Q: What does r²SCAN give for Sc6InGa5 (space group No. 71)?
A: The modulus of elasticity in shear is 31.9 GPa, the Young's modulus is 84.6 GPa, the lateral contraction ratio ν is 0.33, the crystal density is 5.27 g/cm³, the bulk modulus (K) is 80.9 GPa and the universal anisotropy index A^U is 7.1.

Q: What does r²SCAN+rVV10 give for HgCd4S5 (space group R3m)?
A: The modulus of elasticity in shear is 15.4 GPa, the Young's modulus is 42.7 GPa, the lateral contraction ratio ν is 0.39, the crystal density is 5.35 g/cm³, the bulk modulus (K) is 62.8 GPa and the universal anisotropy index A^U is 1.5.
In the lab, HgCd4S5 (phase not stated) shows a density of 5.492 g/cm³ (orthorhombic, X-ray density from lattice parameters).

Task: estimate the r²SCAN result for Ca2PdAuN (space group P4/mmm).
Answer: modulus of elasticity in shear 41.1 GPa, Young's modulus 105 GPa, lateral contraction ratio ν 0.28, crystal density 6.93 g/cm³, bulk modulus (K) 77.5 GPa and universal anisotropy index A^U 0.63

Q: What does r²SCAN give for DyPdIn (space group P-62m)?
A: The modulus of elasticity in shear is 30.3 GPa, the Young's modulus is 82.3 GPa, the lateral contraction ratio ν is 0.36, the crystal density is 9.85 g/cm³, the bulk modulus (K) is 96.4 GPa and the universal anisotropy index A^U is 0.71.

Task: estimate the r²SCAN+rVV10 result for C20H28Ag2N4O10S2 (space group No. 2).
Answer: modulus of elasticity in shear 6.0 GPa, Young's modulus 16.1 GPa, lateral contraction ratio ν 0.34, crystal density 2.02 g/cm³, bulk modulus (K) 15.1 GPa and universal anisotropy index A^U 2.1

Task: estimate the r²SCAN result for Y3Mg3PtGa2 (space group No. 189).
Answer: modulus of elasticity in shear 44.0 GPa, Young's modulus 110 GPa, lateral contraction ratio ν 0.24, crystal density 5.62 g/cm³, bulk modulus (K) 71.5 GPa and universal anisotropy index A^U 0.52

Q: What does r²SCAN give for CsSiB3O7 (space group No. 33)?
A: The modulus of elasticity in shear is 20.2 GPa, the Young's modulus is 49.9 GPa, the lateral contraction ratio ν is 0.23, the crystal density is 3.13 g/cm³, the bulk modulus (K) is 25.1 GPa and the universal anisotropy index A^U is 3.0.

Task: estimate the r²SCAN result for Sr4Pt3Ag (space group No. 25).
Answer: modulus of elasticity in shear 23.3 GPa, Young's modulus 60.6 GPa, lateral contraction ratio ν 0.30, crystal density 7.92 g/cm³, bulk modulus (K) 49.5 GPa and universal anisotropy index A^U 0.25

Task: estimate the r²SCAN result for ScIr5Al4 (space group No. 123).
Answer: modulus of elasticity in shear 112 GPa, Young's modulus 288 GPa, lateral contraction ratio ν 0.29, crystal density 13.1 g/cm³, bulk modulus (K) 227 GPa and universal anisotropy index A^U 0.42

Task: estimate the r²SCAN result for Ta2NbGe6 (space group C222).
Answer: modulus of elasticity in shear 118 GPa, Young's modulus 284 GPa, lateral contraction ratio ν 0.21, crystal density 10.2 g/cm³, bulk modulus (K) 159 GPa and universal anisotropy index A^U 0.10

Q: What does r²SCAN give for rock-salt GaN (space group Fm-3m)?
A: The modulus of elasticity in shear is 163 GPa, the Young's modulus is 400 GPa, the lateral contraction ratio ν is 0.23, the crystal density is 7.42 g/cm³, the bulk modulus (K) is 244 GPa and the universal anisotropy index A^U is 1.1.
In the lab, GaN (Fm-3m) shows a bulk modulus of 208 GPa (rock salt, high-pressure phase, bulk sample, high-pressure X-ray diffraction). In the lab, GaN (P63mc) shows a shear modulus of 120 GPa (isotropic average), a Young's modulus of 295 GPa (nanoindentation) and a Poisson's ratio of 0.18 (single crystal, 298 K). In the lab, GaN (hexagonal, P63mc) shows a density of 6.1 g/cm³ (293 K).

Q: What does r²SCAN give for bcc elemental iron?
A: The modulus of elasticity in shear is 67.0 GPa, the Young's modulus is 178 GPa, the lateral contraction ratio ν is 0.33, the crystal density is 7.87 g/cm³, the bulk modulus (K) is 174 GPa and the universal anisotropy index A^U is 1.4.
As measured, Fe (Im-3m) has a shear modulus of 81.6 GPa (293 K, soft), a Young's modulus of 205 GPa (polycrystal, mean of compiled measurements), a Poisson's ratio of 0.28 (welded), a density of 7870 kg/m³ (at STP) and a bulk modulus of 167 GPa (α (bcc), 300 K).